Simulation summary

MgCdGe2P4 (space group I-4), on the lattice of MgCdSi2P4
functional: AM05
calculated direct band gap: 1.328 eV

LiTl<sub>2</sub>AlF<sub>6</sub> (space group Fm-3m, No. 225)
functional: GGA-PBEsol
calculated direct band gap: 4.227 eV

BaAg<sub>2</sub>SnS<sub>4</sub> (space group I222, No. 23)
functional: HISS
calculated direct band gap: 2.625 eV

ScPOTeSe2 (space group P1)
functional: DD-RSH-CAM
calculated direct band gap: 2.127 eV

SnZn<sub>4</sub>Te<sub>2</sub>Se<sub>3</sub> (space group Cm, No. 8)
functional: HSE06 hybrid DFT
calculated direct band gap: 2.059 eV

ZrSiO<sub>4</sub> (zirconium silicate) (space group F-43m, No. 216)
functional: HSE06 hybrid DFT
calculated direct band gap: 6.411 eV

ordered Si<sub>0.5</sub>Sn<sub>0.5</sub> (space group I2<sub>1</sub>2<sub>1</sub>2<sub>1</sub>, No. 24)
functional: HSE03
calculated direct band gap: 0.635 eV

Sr<sub>6</sub>SiGeO<sub>2</sub> (space group Imm2, No. 44), pressurized to 2 GPa
functional: HSE06 hybrid DFT
calculated direct band gap: 0.526 eV

RbS<sub>3</sub>Br (space group R3m, No. 160)
functional: GGA-PBEsol
calculated direct band gap: 1.516 eV

SnHfGe<sub>2</sub> (space group P3m1, No. 156)
functional: HSE06 hybrid DFT
calculated direct band gap: 0.848 eV

ZrTi<sub>2</sub>Pd<sub>3</sub>Si<sub>3</sub> (space group P3m1, No. 156)
functional: GGA-PBEsol
calculated direct band gap: 1.220 eV

AlGa<sub>2</sub>AsO<sub>7</sub> (space group Cm, No. 8)
functional: r2SCAN meta-GGA
calculated direct band gap: 3.952 eV

rhombohedral selenium (space group R-3, No. 148), pressurized to 2 GPa
functional: rVV10
calculated direct band gap: 0.881 eV
experiment: Se (P3221) at ambient pressure: smallest direct gap 1.95 eV (at an unstated temperature)

Nb2W2O11 (space group R-3m)
functional: HSE06+D3
calculated direct band gap: 3.759 eV

ordered Hf<sub>0.2</sub>Ti<sub>0.8</sub>S<sub>2</sub> (space group C2/m, No. 12)
functional: PBEsol0
calculated direct band gap: 1.527 eV

Ag2ZnSnTe4 (space group I-4), +1.5% biaxial strain in the (001) plane
functional: HSE06 hybrid DFT
calculated direct band gap: 0.863 eV
energy difference ΔE with respect to the unstrained lattice: 1.383 meV atom⁻¹
half-trace of the in-plane stress tensor (compression negative): 0.640 GPa

In<sub>2</sub>Al<sub>2</sub>P<sub>3</sub>Sb (space group R3m, No. 160), (11-20) biaxial strain, ε<sub>∥</sub> = +2%, ε<sub>⊥</sub> = 0
functional: HSE06 hybrid DFT
calculated direct band gap: 0.851 eV
energy difference ΔE with respect to the unstrained lattice: 10.12 meV atom⁻¹
half-trace of the in-plane stress tensor (compression negative): 3.094 GPa

Ba<sub>2</sub>ReH<sub>7</sub> (space group Cm, No. 8), under biaxial strain of +1.6% in the (001) plane
functional: LDA (VWN)
calculated direct band gap: 1.498 eV

Mg<sub>2</sub>Al<sub>3</sub>InO<sub>8</sub> (space group Cm, No. 8), in the Mg<sub>2</sub>Al<sub>3</sub>GaO<sub>8</sub> lattice
functional: HSE06 hybrid DFT
calculated direct band gap: 5.773 eV

AlSiP (space group P3m1, No. 156), -4.5% [0001] uniaxial strain, lateral dimensions fixed
functional: GW (G₀W₀@r²SCAN)
calculated direct band gap: 2.413 eV

ZrSn<sub>2</sub>S<sub>2</sub>Se<sub>4</sub> (space group C2/m, No. 12)
functional: r²SCAN+D3(BJ)
calculated direct band gap: 0.959 eV

Cs<sub>2</sub>KZrOH<sub>5</sub> (space group I4mm, No. 107), +1% [100] uniaxial strain, lateral dimensions fixed
functional: HSE06 hybrid DFT
calculated direct band gap: 3.764 eV

Mg<sub>2</sub>Cd<sub>2</sub>SeTe<sub>3</sub> (space group Amm2, No. 38)
functional: HSEsol
calculated direct band gap: 1.910 eV

MgPb<sub>4</sub>Se<sub>2</sub>Te<sub>3</sub> (space group R3m, No. 160)
functional: MS2
calculated direct band gap: 1.043 eV

SrCaNI (space group P-3m1)
functional: HSE06 hybrid DFT
calculated direct band gap: 3.145 eV

HfSn<sub>2</sub>S<sub>5</sub>Se (space group Cm, No. 8)
functional: MS1
calculated direct band gap: 1.219 eV

Ca<sub>3</sub>Se<sub>2</sub>Te (space group P-3m1, No. 164), pressurized to 3 GPa
functional: DD-PBE0
calculated direct band gap: 3.217 eV

ordered Sr<sub>0.2</sub>Ca<sub>0.8</sub>O (space group C2/m, No. 12), (001) biaxial strain, ε<sub>∥</sub> = +1.6%, ε<sub>⊥</sub> = 0
functional: HSE06 hybrid DFT
calculated direct band gap: 5.490 eV

LiAgGa2S4 (space group I-4), on the lattice of LiAgGa2Se4
functional: r²SCAN+SOC
calculated direct band gap: 1.979 eV

In<sub>3</sub>Ga<sub>2</sub>AlSb<sub>6</sub> (space group C222, No. 21)
functional: r²SCANh
calculated direct band gap: 0.702 eV

K<sub>2</sub>SiH<sub>6</sub> (potassium hexahydridosilicate) (space group P-3m1, No. 164)
functional: r²SCAN+D3(BJ)
calculated direct band gap: 2.610 eV

InAl<sub>2</sub>N<sub>3</sub> (space group P3m1, No. 156), -1.5% strain applied along the [0001] axis
functional: PBEsol+D3(BJ)
calculated direct band gap: 1.391 eV